Calculated properties

formula & space group & system & functional & remark & result & observed \\
\hline
In$_{2}$Al$_{6}$N$_{4}$Sb$_{3}$As & Cm & - & DFT (PBEsol) & - & N(E) within ~0.4 eV of E$_{F}$ 0.181 states/eV per atom & - \\
IrPb & Cmcm & - & DFT (PBEsol) & - & N(E) within ~0.4 eV of E$_{F}$ 0.623 states/eV per atom & - \\
C$_{5}$H$_{12}$Cl$_{2}$N$_{4}$OZn & P$\bar{1}$ & - & DD-PBE0 & - & calculated E$_{g}$ 7.74 eV & - \\
Zn2In3AlO8 & R-3m & - & SevenNet-l3i5+D3(BJ) (machine-learned potential) & - & Hill-averaged shear modulus G$_{H}$ 63.49 GPa; Young's modulus E in the Hill approximation 167.8 GPa; C$_{11}$ 247.2 GPa; C$_{12}$ 117.3 GPa; C$_{13}$ 105.2 GPa; C$_{33}$ 264.3 GPa & - \\
CeSn & Cmcm & on the lattice of CeGa & DFT (PBEsol) & - & avg. NN distance r$_{NN}$ 2.920 Å; average Sn-site bond length (2 nearest neighbors) 2.844 Å & - \\
Hg$_{3}$MgS$_{4}$ & Amm2 & - & SOGGA11 & - & calculated lowest direct bandgap 0.993 eV & - \\
MnRh$_{5}$ & Cmmm & - & MACE-MPA-0 (machine-learned potential) & - & mean atomic volume 14.1 Å³ per atom & - \\
SnMoSSe3 & Pm & - & r2SCAN meta-GGA & - & N(E) within ~0.2 eV of E$_{F}$ 0.324 states/eV per atom & - \\
TlNiF$_{3}$ & Pm$\bar{3}$m & constrained to the TlPdF$_{3}$ lattice & r2SCAN meta-GGA & - & avg. NN distance r$_{NN}$ 2.314 Å; average Ni-site bond length (6 nearest neighbors) 2.137 Å & - \\
1T-palladium diselenide & P$\bar{3}$m1 & +2% uniaxial deformation along [1$\bar{1}$00] & DFT (PBEsol) & - & mean atomic volume 19.3 Å³ per atom & unstrained PdSe2 (Pbca): volume = 21.20 Å³/atom (diffraction) \\
ZrSeHBr & R3m & - & r²SCAN+D3(BJ) & - & mean atomic volume 19.0 Å³ per atom & - \\
Hg$_{3}$BeS$_{4}$ & R3m & - & PET-OMAD-S (machine-learned potential) & - & C$_{44}$ 18.59 GPa; Poisson's ratio (Voigt–Reuss–Hill average) 0.371; longitudinal wave velocity of the polycrystalline aggregate 3.500 km/s; speed of sound (shear waves, polycrystal) 1.585 km/s; Debye temperature from elastic constants 189.2 K & - \\
BaSrCa$_{2}$Sb$_{2}$O & I4mm & - & AK13 & - & hole effective mass (harmonic mean over directions) 0.393 m₀ & - \\
MnZn$_{7}$ & R$\bar{3}$m & - & SevenNet-0 (machine-learned potential) & - & formation enthalpy 0.01 eV/atom & - \\
La$_{3}$FeO$_{6}$ & Cmc2$_{1}$ & - & r2SCAN meta-GGA & - & largest on-site spin moment 3.920 Bohr magnetons; median optical excitation energy 8.417 eV & - \\
MgSc4InC2 & P-6m2 & - & r2SCAN meta-GGA & - & N(E) within ~0.2 eV of E$_{F}$ 0.595 states/eV per atom & - \\
Mn$_{4}$CuTe$_{8}$ & F$\bar{4}$3m & - & PET-OMat-S (machine-learned potential) & - & compression modulus 33 GPa & - \\
γ-Ba$_{4}$Ta$_{2}$O$_{9}$ & P6$_{3}$/m & at a pressure of 4 GPa & r2SCAN meta-GGA & - & volume strain ε$_{V}$ -4.317 % & - \\
Y5Ti3N8 & R-3m & +0.8% uniaxial strain along [1-100] & r²SCAN+SOC & - & N(E) within ~0.4 eV of E$_{F}$ 0.281 states/eV per atom & - \\
CeS & Fm-3m & - & r²SCAN+SOC & - & N(E) within ~0.2 eV of E$_{F}$ 2.340 states/eV per atom & - \\
HfTi$_{3}$P$_{2}$ & I4mm & - & MS-PBEl & - & mean atomic volume 15.4 Å³ per atom & - \\
Ti$_{8}$CoPd$_{3}$ & P4/mmm & under biaxial strain of +2% in the (110) plane & MACE-MPA-0 (machine-learned potential) & - & mean atomic volume 15.8 Å³ per atom & - \\
Nb & Im-3m & -0.8% biaxial strain in the (110) plane & optB88-vdW & - & mean atomic volume 18.2 Å³ per atom & unstrained Nb (Im-3m): volume = 18.56 Å³/atom (diffraction) \\
AmOBr & - & sheet, +2.25% biaxial strain in its plane & r2SCAN meta-GGA & doubtful & min. optical phonon freq. at Γ (imag. as negative) 57.08 cm⁻¹ & - \\